Calculated properties

A nanosheet of ZrHfSe2Te2 was studied in GGA-PBEsol (remark: doubtful), where its near-Fermi-level density of states (DOS, window half-width ≈ 0.2 eV) equals 0.143 states/eV per atom.

Within optB88-vdW, Ga3Ge2 (P4/mbm, #127) is found to have a near-Fermi-level density of states (DOS, window half-width ≈ 0.2 eV) of 0.462 states/eV per atom.

Y2MgGeS6 (P-6m2, #187) (2 GPa) was studied in r²SCAN, where its near-Fermi-level density of states (DOS, window half-width ≈ 0.2 eV) equals 0.371 states/eV per atom.

Within rev-vdW-DF2, cadmium silicon arsenide (CdSiAs2) (P3m1, #156) (at the lattice parameters of PbSiAs2) is found to have a near-Fermi-level density of states (DOS, window half-width ≈ 0.2 eV) of 0.356 states/eV per atom and a Fermi velocity averaged over the Fermi surface of 2.877 10⁵ m/s.

Within GGA-PBE, Ni6SbTe2 (I4mm) (+2.25% shear strain between [001] and [100]) is found to have a near-Fermi-level density of states (DOS, window half-width ≈ 0.2 eV) of 0.712 states/eV per atom.

Within r²SCAN, PtPd4Fe3 (I4/mmm, #139) (at the lattice parameters of Fe3Co4Pt) is found to have a near-Fermi-level density of states (DOS, window half-width ≈ 0.2 eV) of 0.719 states/eV per atom, a spin polarization ratio near the Fermi energy of -63.12 % and a highest spin magnetic moment among all atomic sites of 3.199 Bohr magnetons.

Within LDA, InAg (P-6m2, #187) (-1% [11-20] uniaxial strain) is found to have a near-Fermi-level density of states (DOS, window half-width ≈ 0.2 eV) of 0.268 states/eV per atom, a Fermi velocity averaged over the Fermi surface of 11.56 10⁵ m/s, a total energy per atom referenced to zero strain of 0.349 meV/atom and a uniaxial tensile stress (negative in compression) of -0.364 GPa.

Within GGA-PBEsol, B4N2AsP (P1, #1) is found to have a near-Fermi-level density of states (DOS, window half-width ≈ 0.2 eV) of 0.139 states/eV per atom.

Within GGA-PBE, NiCoGeSi (P21, #4) is found to have a near-Fermi-level density of states (DOS, window half-width ≈ 0.2 eV) of 0.445 states/eV per atom.

Within SCAN, TiTaN2 (P4/mmm, #123) (remark: doubtful) is found to have a near-Fermi-level density of states (DOS, window half-width ≈ 0.2 eV) of 0.390 states/eV per atom.

Within GGA-PBE, CuRh (Pmma, #51) is found to have a near-Fermi-level density of states (DOS, window half-width ≈ 0.2 eV) of 1.247 states/eV per atom, a Fermi velocity averaged over the Fermi surface of 2.636 10⁵ m/s, a spin polarization ratio near the Fermi energy of -13.98 % and a highest spin magnetic moment among all atomic sites of 0.664 Bohr magnetons.

Within GGA-PBEsol, L12-ordered PtFe3 ((001) in-plane biaxial strain of +2.4%) is found to have a near-Fermi-level density of states (DOS, window half-width ≈ 0.2 eV) of 1.112 states/eV per atom, a Fermi velocity averaged over the Fermi surface of 3.135 10⁵ m/s, a spin polarization ratio near the Fermi energy of -50.47 %, a highest spin magnetic moment among all atomic sites of 2.658 Bohr magnetons, a total energy per atom referenced to zero strain of 3.425 meV/atom and a ⟨σ_∥⟩ (tension positive) of 1.165 GPa. When unstrained PtFe3 (Pm-3m) is measured, the ordered moment is 2.7 μB (for Fe).

Within GGA-PBEsol, rock-salt chromium monocarbide is found to have a near-Fermi-level density of states (DOS, window half-width ≈ 0.2 eV) of 1.025 states/eV per atom and a Fermi velocity averaged over the Fermi surface of 3.279 10⁵ m/s.

Pd4Se (P-421c, #114) ((001) in-plane biaxial strain of -0.5%) was studied in GGA-PBE, where its near-Fermi-level density of states (DOS, window half-width ≈ 0.2 eV) equals 0.472 states/eV per atom.

VTi2NbSi4 (Pmm2, #25) was studied in GGA-PBEsol (remark: doubtful: the k-mesh, or the interpolation on it, may be too coarse), where its near-Fermi-level density of states (DOS, window half-width ≈ 0.2 eV) equals 0.606 states/eV per atom.

Cu3ZnS4 (P4mm, #99) (at the lattice parameters of CdCu3S4) was studied in LDA, where its near-Fermi-level density of states (DOS, window half-width ≈ 0.2 eV) equals 0.371 states/eV per atom.

Within revTPSS, Sn2ScSrSi2 (Amm2, #38) ((001) in-plane biaxial strain of -1.5%, no out-of-plane cell relaxation) is found to have a near-Fermi-level density of states (DOS, window half-width ≈ 0.2 eV) of 0.424 states/eV per atom.

Within r²SCAN, TaTiN (P4/nmm) (+1% biaxial strain in the (100) plane) is found to have a near-Fermi-level density of states (DOS, window half-width ≈ 0.2 eV) of 0.785 states/eV per atom, a total energy per atom referenced to zero strain of 2.902 meV/atom and a ⟨σ_∥⟩ (tension positive) of 3.637 GPa.

Within GGA-PBE, W2O3S3 (Cmm2, #35) (4 GPa) is found to have a near-Fermi-level density of states (DOS, window half-width ≈ 0.2 eV) of 0.148 states/eV per atom.

CuNi2Co (P2/m, #10) (-2.4% [010] uniaxial strain) was studied in r²SCAN, where its near-Fermi-level density of states (DOS, window half-width ≈ 0.2 eV) equals 0.869 states/eV per atom, its Fermi velocity averaged over the Fermi surface equals 3.317 10⁵ m/s, its spin polarization ratio near the Fermi energy equals -67.32 % and its highest spin magnetic moment among all atomic sites equals 1.921 Bohr magnetons.

TiSSe (P3m1, #156) was studied in r2SCAN+SOC, where its near-Fermi-level density of states (DOS, window half-width ≈ 0.2 eV) equals 0.183 states/eV per atom and its Fermi velocity averaged over the Fermi surface equals 3.524 10⁵ m/s.

Within GGA-PBE, TaNb2TiC4 (P2/m, #10) ((010) in-plane biaxial strain of -0.8%) is found to have a near-Fermi-level density of states (DOS, window half-width ≈ 0.2 eV) of 0.352 states/eV per atom, a total energy per atom referenced to zero strain of 3.000 meV/atom and a ⟨σ_∥⟩ (tension positive) of -5.182 GPa.

Within revTPSS, PtZn (P63/mmc) (on the lattice of PtSn) (remark: doubtful) is found to have a near-Fermi-level density of states (DOS, window half-width ≈ 0.2 eV) of 0.339 states/eV per atom.

Nb2S5 (I4/mmm, #139) (2 GPa) was studied in GGA-PBEsol, where its near-Fermi-level density of states (DOS, window half-width ≈ 0.2 eV) equals 0.422 states/eV per atom.

Ba2ZrFeO6 (Fm-3m) (at 6 GPa) was studied in GGA-PBEsol, where its near-Fermi-level density of states (DOS, window half-width ≈ 0.2 eV) equals 0.368 states/eV per atom, its spin polarization ratio near the Fermi energy equals -99.48 % and its highest spin magnetic moment among all atomic sites equals 1.595 Bohr magnetons.

TcO2 (I41/amd) was studied in r²SCAN, where its near-Fermi-level density of states (DOS, window half-width ≈ 0.2 eV) equals 0.755 states/eV per atom.

Within GGA-PBEsol, CuTi (P-6m2, #187) is found to have a near-Fermi-level density of states (DOS, window half-width ≈ 0.2 eV) of 1.078 states/eV per atom and a Fermi velocity averaged over the Fermi surface of 2.862 10⁵ m/s.

Nb2Se5 (I4/mmm, #139) (6 GPa) was studied in GGA-PBEsol, where its near-Fermi-level density of states (DOS, window half-width ≈ 0.2 eV) equals 0.706 states/eV per atom.

Within PW91, Ba2AsSbS6 (Fm-3m, #225) is found to have a near-Fermi-level density of states (DOS, window half-width ≈ 0.2 eV) of 0.448 states/eV per atom.

GeSi3C3Sn (Pm, #6) was studied in LDA, where its near-Fermi-level density of states (DOS, window half-width ≈ 0.2 eV) equals 0.100 states/eV per atom.

VTiZr2Si4 (Pmm2, #25) (6 GPa) was studied in AM05, where its near-Fermi-level density of states (DOS, window half-width ≈ 0.2 eV) equals 0.497 states/eV per atom.

Within LDA, ZnCuNI (R3m, #160) is found to have a near-Fermi-level density of states (DOS, window half-width ≈ 0.2 eV) of 0.849 states/eV per atom and a Fermi velocity averaged over the Fermi surface of 2.732 10⁵ m/s.